DFT results

MgCd2Zn3O6 (C222); GGA-PBE (remark: without LO-TO splitting); highest phonon wavenumber at q = 0 (without LO–TO splitting) 520 cm⁻¹
PdTiMoSe6, sheet, -2.4% biaxial strain in its plane; SevenNet-l3i5 (machine-learned potential); E_strain 7.365 meV per atom; avg. in-plane σ2D (tension > 0) -1.498 N/m
rutile HfO2 (P42/mnm), -2% biaxial strain in the (001) plane; GGA-PBE; lowest q = 0 optical phonon frequency ν_opt (minus sign if imaginary) 92.49 cm⁻¹; one-third of the trace of the high-frequency dielectric tensor 4.675; vs experiment: unstrained HfO2 (phase not stated): electronic permittivity 4 (from refractive index squared)
ordered Hg0.25Cd0.75S (No. 8); SevenNet-0 (machine-learned potential); ΔEf -0.51 eV/atom
Li2HgSi2O6 (No. 148); GGA-PBE; computed smallest valence-to-conduction band gap at the same k-point 1.947 eV
cadmium gallium oxide Cd3Ga2O6 (No. 160); GGA-PBEsol; lowest q = 0 optical phonon frequency ν_opt (minus sign if imaginary) 24.55 cm⁻¹
L11 NiCu (R-3m); GGA-PBEsol (remark: doubtful); DOS within ~0.2 eV of EF 0.813 states/eV per atom
indium vanadium oxide InVO4 (No. 65); r²SCAN; reciprocal of the direction-averaged inverse hole effective mass 1.899 mₑ
InGa3Se3S (P3m1), -2.4% biaxial strain in the (0001) plane, other dimensions held; PBE+D3(BJ); average nearest-neighbor distance 2.466 Å; d_min(S–first shell) 2.374 Å; longest center-to-vertex distance in the S coordination polyhedron 2.374 Å
TiRu3O8 (C2/m), -3% uniaxial strain along [001]; optB88-vdW; volume 10.6 Å^3/atom
L12 Cu3Au; AM05; volume 12.7 Å^3/atom; vs experiment: volume 13.08 Å³/atom (diffraction)
copper zinc oxide CuZn2O3 (No. 156), P3m1-type order, 33% pairs of dissimilar atoms; GGA-PBE; ΔEf -1.07 eV/atom
HfTa2Nb2C5 (Imm2), +2% biaxial strain in the (001) plane; PET-OMAD-S (machine-learned potential); E_strain 13.91 meV per atom; ⟨σ∥⟩ (tension positive) 9.820 GPa
titanium molybdenum vanadium silicide Ti2MoVSi4 (No. 25); LDA (VWN); DOS within ~0.2 eV of EF 0.602 states/eV per atom
4H-Si; GGA-PBEsol; mass per unit volume 2.320 g cm⁻³; average nearest-neighbor distance 2.352 Å; a 3.839 Å; c lattice constant 12.60 Å; mean bond length between the Si site and its 4 nearest neighbours 2.355 Å; vs experiment: a = 3.84, c = 12.59 Å (4H, single crystal, X-ray diffraction); Si (phase not stated): density 2.33 g/cm³ (p+ diffused layer)
ordered Hf0.5Zr0.5O2 (No. 115), (001) in-plane biaxial strain of -0.75%; GGA-PBEsol; E_strain 2.486 meV per atom; ⟨σ∥⟩ (tension positive) -4.522 GPa